{"formula": "hexagonal LiCrTe2", "sg": "P-6m2", "xc": "DFT (r2SCAN)", "D_calc [g/cm3]": 5.38, "formation energy ΔEcp relative to the most competing phases [meV atom⁻¹]": 223, "cohesive energy [eV per atom]": 2.93}
{"formula": "monoclinic ZrO2", "sg": "P21/c", "xc": "r2SCAN+rVV10", "largest longitudinal-mode acousto-optic figure of merit [10⁻¹⁵ s³/kg]": 3.22, "highest value of the Brillouin figure n⁷p²/(ρv) [10⁻⁹ m² s/kg]": 231, "mean refractive index change per unit pressure [10⁻³ per GPa]": 2.63, "highest photoelastic stress coefficient [per TPa]": 11.79}
{"formula": "rhombohedral Be2SiO4", "sg": "R-3", "measured": "bulk modulus = 201 GPa (phenakite, single crystal, isothermal, single-crystal XRD compression)", "xc": "a learned potential, Reuss's bound at 300 K, on a structure that the potential relaxed and DFT didn't", "KR (300 K, MLIP) [GPa]": 187.0}
{"formula": "monoclinic CaGa2O4", "sg": "P21/m", "xc": "hybrid DFT (HSE06)", "calculated band-gap energy [eV]": 5.1}
{"formula": "orthorhombic W9O22N2", "sg": "Cmmm", "xc": "DFT (PBEsol)", "incompressibility [GPa]": 237}
{"formula": "hexagonal Ti3Al", "sg": "P63/mmc", "measured": "formation enthalpy = -100 kJ/mol", "xc": "DFT (r2SCAN)", "heat of formation [eV per atom]": -0.3}
{"formula": "monoclinic Sb2Se3", "sg": "P21/m", "xc": "r2SCAN+rVV10", "shear modulus [GPa]": 16, "tensile modulus [GPa]": 40}
{"formula": "orthorhombic KInBiSb2P", "sg": "Pnma", "case": "temperature: 300", "xc": "Boltzmann equation in PET-MAD, on a structure that the potential relaxed and DFT didn't", "off-diagonal fraction κOD/κL at 300 K (phonon Boltzmann transport, MLFF) [%]": 3.76, "relative weight of the four-phonon channel in the scattering of phonons that carry heat, from MLIP-based Boltzmann transport at 300 K [%]": 9.9, "MLIP-BTE mean free path Λ50 at 50% thermal conductivity accumulation at 300 K [nm]": 15.8, "300 K lattice thermal conductivity (LTC) along a from the Peierls–Boltzmann equation using a machine-learned potential [W m⁻¹ K⁻¹]": 0.76, "lattice thermal conductivity κb at 300 K from BTE calculations with an ML potential [W m⁻¹ K⁻¹]": 2.93, "c-axis lattice thermal conductivity at 300 K from the Boltzmann transport equation with a machine-learned potential [W m⁻¹ K⁻¹]": 0.54}